crystal & space group & system & functional & result & experimental value \\
\hline
rhombohedral AlLi$_{3}$H$_{6}$ & R$\bar{3}$ & - & r2SCAN+rVV10 & volume per atom 8.6 Å³ per atom & volume 8.94 Å³/atom (diffraction) \\
Sb(N3)Cl4 & P21/c & - & r2SCAN+rVV10 & total magnetic moment per atom 0.00 μB per atom & - \\
rhombohedral Al$_{17}$La$_{2}$ & R$\bar{3}$m & compare: mixture & BEEF-vdW against the same mixture relaxed again & BEEF-vdW decomposition energy ΔE$_{d}$ (compound minus competing-phase mixture) 21 meV/atom & - \\
tetragonal ZnCu$_{2}$Sr$_{2}$O$_{2}$S$_{2}$ & I4/mmm & - & HSE & E$_{form}$ -1.58 eV/atom & - \\